DFT results

- monoclinic Y2H2Te3Se (Pm): PET-OMAD-S+D3(BJ) (machine-learned potential) (remark: doubtful: it relaxed to a cell whose proportions differ from the given one's by over 8%) cell volume per atom 24.9 Å^3/atom
- 1T-TiS2 (P-3m1), +1% uniaxial strain along [11-20]: DFT (LDA) cell volume per atom 17.4 Å^3/atom [expt.: unstrained TiS2 (P-3m1): volume = 18.96 Å³/atom (diffraction)]
- hexagonal ordered Hf1.5Zr0.5MoN3 (P-6m2): rVV10 cell volume per atom 11.5 Å^3/atom
- cubic HfCu4Al (F-43m): revTPSS cell volume per atom 13.4 Å^3/atom
- rhombohedral NiAu2In4 (R-3m): DFT (PBEsol) cell volume per atom 21.0 Å^3/atom
- CuAgCdSiSe2Te2 (P1): MACE-MPA-0 (machine-learned potential) cell volume per atom 27.7 Å^3/atom
- InGa3P3Sb (P3m1), +1.6% biaxial strain in the (11-20) plane: DFT (r2SCAN) cell volume per atom 24.2 Å^3/atom
- trigonal PbGe8Si3 (P3m1), under an applied pressure of 2 GPa: MS2 cell volume per atom 22.7 Å^3/atom
- monoclinic HgTeSeS (C2/m): DFT (LDA) (remark: doubtful: it relaxed to a cell whose proportions differ from the given one's by over 8%) cell volume per atom 24.5 Å^3/atom
- In2PAs (P3m1): DFT (LDA) cell volume per atom 26.2 Å^3/atom
- cubic InGeSb (P213): BEEF-vdW cell volume per atom 29.0 Å^3/atom
- orthorhombic CaYAgTe3 (Cmcm): DFT (PBEsol) cell volume per atom 28.2 Å^3/atom
- trigonal K2SnH6 (P-3m1): DFT (r2SCAN) cell volume per atom 14.3 Å^3/atom
- tetragonal MgHfSb (P4/nmm): rSCAN cell volume per atom 22.6 Å^3/atom
- orthorhombic MoNi5 (Cmmm), under an applied pressure of 4 GPa: hybrid DFT (HSE06) cell volume per atom 11.0 Å^3/atom
- rhombohedral ordered Cd0.75Hg0.25Te (R3m), +1.5% uniaxial deformation along [1-100]: DFT (PBEsol) cell volume per atom 34.4 Å^3/atom
- monoclinic Pd5Sn (C2/m), ε_biax = +3% in the (010) plane: HSE12s cell volume per atom 15.7 Å^3/atom
- Pd5Pb7 (I4mm): DFT (r2SCAN) cell volume per atom 23.3 Å^3/atom
- tetragonal VFe2ScN (P4/mmm): DFT (PBEsol) cell volume per atom 11.4 Å^3/atom
- cubic TaPtCu4 (F-43m): EAM (force field) cell volume per atom 12.8 Å^3/atom
- LaHg3Al (I4mm): DFT (LDA) cell volume per atom 22.8 Å^3/atom
- tetragonal Ti2ZrN3 (I4/mmm): PET-OMAD-S (machine-learned potential) cell volume per atom 10.3 Å^3/atom
- tetragonal ordered Cd0.25Hg0.5Mg0.25Te (I-4): DFT (r2SCAN) cell volume per atom 35.0 Å^3/atom
- hexagonal TaRh2 (P63/mmc): HISS+SOC cell volume per atom 14.8 Å^3/atom